Computed values

PBEsol+U predicts that PbFeBa2O6 in Fm-3m, #225 (under 6 GPa) (remark: not the ground state) has a net magnetization of 0.4 μB/atom.
GGA-PBEsol gives VTaGe in P-62m, #189 a net magnetization of 0.3 μB/atom.
r²SCAN+D3(BJ) gives SnZrSSe3 in Cm, #8 a D(E) averaged from about 0.2 eV below to about 0.2 eV above E_F of 0.144 states/eV per atom.
PET-OMAD-S (machine-learned potential) predicts that Al3GaP2Sb2 in Amm2, #38 has a ΔH_f of -0.3 eV per atom.
r²SCAN+D3(BJ) gives C10H5Cl2NO2 in P-1, #2 (under 1 GPa) a calculated band-gap energy of 2.9 eV.
HSE06 gives Al6GaNAs6 in Cm, #8 (under uniaxial strain of -2.4% in the [100] direction) a calculated minimum vertical band gap of 1.218 eV.
MACE-MPA-0 (machine-learned potential) predicts that Bi4Ca4O8IBr3 in Cm, #8 ((010) plane strained biaxially by -1%) has a ΔE vs. the undeformed cell of 1.335 meV per atom and a mean biaxial stress (tension positive) of -1.014 GPa.
HSE06 gives KNCO in R3m a calculated band-gap energy of 5.8 eV.
DD-RSH-CAM gives zircon-type VGdO4 ((100) plane strained biaxially by +1.5%) a maximum local spin moment of 6.921 μB.
LDA gives Sn2Nb2O7 in C2/m a ΔH_f of -2.5 eV per atom.
LC-ωPBE gives CrBaLi2O4 in I-42m, #121 a calculated band-gap energy of 9.1 eV.
r²SCAN gives beta-CuCNS in R3m, #160 (under biaxial strain of -3% in the (10-10) plane, other dimensions fixed) a calculated band-gap energy of 2.3 eV. Experimentally, unstrained CuCNS (beta, hexagonal (rhombohedral), R3m) has a band gap of 3.6 eV (powder, UV-visible absorption).
rev-vdW-DF2 gives NbS2 in R3m, #160 a D(E) averaged from about 0.2 eV below to about 0.2 eV above E_F of 0.683 states/eV per atom.
GGA-PBEsol gives Ta3Cr7FeAl in P3m1 an atomic volume of 13 A^3/atom.
r²SCAN predicts that ordered Ga0.8Al0.2Sb in Cm, #8 ((11-20) plane strained biaxially by -1.6%) has a longest Ga bond length in the first coordination shell of 2.651 Å and a (11-20) out-of-plane strain of 0.944 %.
r²SCAN+rVV10 gives Sn3SSe2Te3 in P3m1, #156 an atomic volume of 29 A^3/atom.
r²SCAN+D3(BJ) gives 1T-TiTe2 in P-3m1, #164 a C13 of 15.98 GPa, a C33 of 41.37 GPa, a C44 of 17.80 GPa and a VRH Poisson's ratio of 0.223.
SevenNet-0 (machine-learned potential) gives Heusler AlCo2Ti (under uniaxial strain of +2% in the [001] direction) a ΔE vs. the undeformed cell of 0.919 meV per atom and an axial stress under uniaxial loading (tensile positive) of 1.185 GPa.
rVV10 predicts that C6H8As2 in P21/c, #14 has a wavenumber of the lowest-lying optical phonon at the Brillouin zone centre (negative if imaginary) of 33.08 cm⁻¹.
LDA predicts that Sn2MgPbSe4 in Cmmm, #65 has an atomic volume of 25 A^3/atom.
LAK gives HfY3O in Pm-3m, #221 a D(E) averaged from about 0.2 eV below to about 0.2 eV above E_F of 1.324 states/eV per atom.
GGA-PBEsol gives Ni5Ba6O15 in R32, #155 ((10-10) plane strained biaxially by +1%) a maximum local spin moment of 1.479 μB, a ΔE vs. the undeformed cell of 1.581 meV per atom and a mean biaxial stress (tension positive) of 2.067 GPa.
GGA-PBEsol predicts that NiMn in Cmmm, #65 (remark: doubtful) has a B_0 of 169 GPa.
GGA-PBEsol predicts that AgNa5As2 in R-3m, #166 has an elastic-constant Debye temperature T_D of 211.4 K.
BEEF-vdW gives PbIn4Ge3Te4 in Pm, #6 ((001) plane strained biaxially by +2.25%) a mean biaxial stress (tension positive) of 1.338 GPa.
r²SCAN gives Zn6Hg2SeSTe6 in Cm, #8 an atomic volume of 28 A^3/atom.
HSE06 predicts that AlNi2Mg in P4/mmm, #123 has a calculated band-gap energy of 0.0 eV.
r²SCAN gives Ni4PdMn3 in Pmm2, #25 (remark: not the ground state) a D(E) averaged from about 0.2 eV below to about 0.2 eV above E_F of 0.655 states/eV per atom, a spin polarisation near the Fermi level of -54.56 % and a maximum local spin moment of 4.022 μB.
r²SCAN gives PbRb2I4 in C2/m, #12 a calculated band-gap energy of 2.9 eV.
LDA predicts that Zn2Cd3MgS6 in P3m1, #156 (under biaxial strain of -3% in the (11-20) plane, other dimensions fixed) has a CBM effective mass of 0.17 m_0.
HSE06 gives Hg3Ni6V2Ta in Cmmm, #65 a D(E) averaged from about 0.4 eV below to about 0.4 eV above E_F of 0.424 states/eV per atom, a Hill shear modulus of 59.85 GPa, a Hill-averaged Young's modulus of 159.6 GPa, a VRH Poisson's ratio of 0.334, a v_L (polycrystal) of 4.427 km s⁻¹ and a S-wave velocity of the polycrystalline material of 2.212 km s⁻¹.
PBEsol+D3 predicts that ordered GaTe0.5S0.5 in R3m, #160 has an atomic volume of 25 A^3/atom.